Calculated properties

Within r²SCAN+rVV10, TlZn2NpBr8 (space group R-3) is found to have a magnetisation of 0.12 T.
Within DFT-r2SCAN, Y4ScMg (space group P4/mmm) is found to have a magnetisation of 0.023 T and a spin polarisation at Fermi level of -8 %.
RbEu3F10 (space group Fm-3m) was studied in DFT-r2SCAN, where its magnetisation equals 1.01 T.
Within DFT-r2SCAN, Sc5Mg2Fe2 (space group Cmce) is found to have a magnetisation of 0.091 T and a spin polarisation at Fermi level of -2 %.
Within DFT-r2SCAN, Rb2BaAcF8 (space group I-4m2) is found to have a magnetisation of 0.047 T and a spin polarisation at Fermi level of -100 %.
Ba4Sr3Mg (space group P4/mmm) was studied in DFT-r2SCAN, where its magnetisation equals 0.006 T and its spin polarisation at Fermi level equals -15 %.
Within DFT-r2SCAN, TaNbFe (space group I4mm) is found to have a magnetisation of 0.20 T and a spin polarisation at Fermi level of 3 %.
PaCo2Ir (space group P4/mmm) was studied in DFT-r2SCAN, where its magnetisation equals 0.30 T and its spin polarisation at Fermi level equals -69 %.
Rb2CuMnCl5 (space group Cmc2_1) was studied in r²SCAN+U+rVV10, where its magnetisation equals 0.25 T.
HfPd2Zn3 (space group P4mm) was studied in DFT-r2SCAN, where its magnetisation equals 0.060 T and its spin polarisation at Fermi level equals 0.0 %.
Within DFT-r2SCAN, MnCu3 (space group I4/mmm) is found to have a magnetisation of 0.98 T and a spin polarisation at Fermi level of -9 %.
Within r²SCAN+U, MnSnTeO6 (space group P321) is found to have a magnetisation of 0.18 T. Measurements on it find a saturation moment per atom of 0.5444 μB (chiral trigonal, MnSb2O6 type, powder, 2.5 K, pulsed-field magnetisation).
Within DFT-r2SCAN, YTi2Co9 (space group R-3m) is found to have a magnetisation of 0.85 T and a spin polarisation at Fermi level of -51 %.
Within DFT-r2SCAN, Nb6VMo (space group I4/mmm) is found to have a magnetisation of 0.15 T and a spin polarisation at Fermi level of -23 %.
Within DFT-r2SCAN, La3Rh4Ge4 (space group I-43m) is found to have a magnetisation of 0.049 T and a spin polarisation at Fermi level of 62 %.
Within r²SCAN+rVV10, C16H12Cl2CoN8 (space group P-1) is found to have a magnetisation of 0.081 T.
Within DFT-r2SCAN, Na3LuF7 (space group Cm) is found to have a magnetisation of 0.078 T and a spin polarisation at Fermi level of -99 %.
Within r²SCAN+U, NaPbMoF6 (space group P-31c) is found to have a magnetisation of 0.24 T.
Fe2Ni5Cu (space group I4/mmm) was studied in DFT-r2SCAN, where its magnetisation equals 1.29 T and its spin polarisation at Fermi level equals -41 %.
Within DFT-r2SCAN, Rb3EuF6 (space group R-3m) is found to have a magnetisation of 0.30 T.
Within DFT-r2SCAN, Sr2CaSn2 (space group P4/mbm) is found to have a magnetisation of 0.037 T and a spin polarisation at Fermi level of 52 %.
Cs3Rb2(O2)4 (space group C2/m) was studied in r²SCAN+rVV10, where its magnetisation equals 0.11 T and its spin polarisation at Fermi level equals -100 %.
Ag4Cu2F9 (space group C2/c) was studied in r²SCAN+U, where its magnetisation equals 0.17 T and its spin polarisation at Fermi level equals -100 %.
Within DFT-r2SCAN, UIr3 (space group Pm-3m) is found to have a magnetisation of 0.093 T and a spin polarisation at Fermi level of 45 %.